DFT results

Calculations on Cd2Cu2N [P4/mmm] with r2SCAN yield a lattice constant a of 3.864 Å, a density of 7.738 g/cm³, a mean distance to the nearest neighbour of 2.232 Å, a shortest distance from Cu to its first shell of neighbours of 1.932 Å and a longest distance from Cu to its first shell of neighbours of 1.932 Å. With PBE+U, we obtain for Al4Ga2Fe6Gd [Immm] a lattice constant a of 4.974 Å, a lattice constant b of 8.543 Å and a lattice constant c of 8.692 Å. Calculations on NiFeB2 [P2_1/m] (+1.6% uniaxial strain parallel to [001]) with PBEsol yield a lattice constant a of 3.909 Å, a lattice constant b of 2.992 Å, a lattice constant c of 5.283 Å, a density of 7.321 g/cm³, a mean distance to the nearest neighbour of 1.942 Å and a shortest distance from Fe to its first shell of neighbours of 2.085 Å. Calculations on B2 PdCu [Pm-3m] with r2SCAN yield a lattice constant a of 2.984 Å, a density of 10.62 g/cm³ and a mean distance to the nearest neighbour of 2.584 Å. In experiments on it, a = 2.988 Å.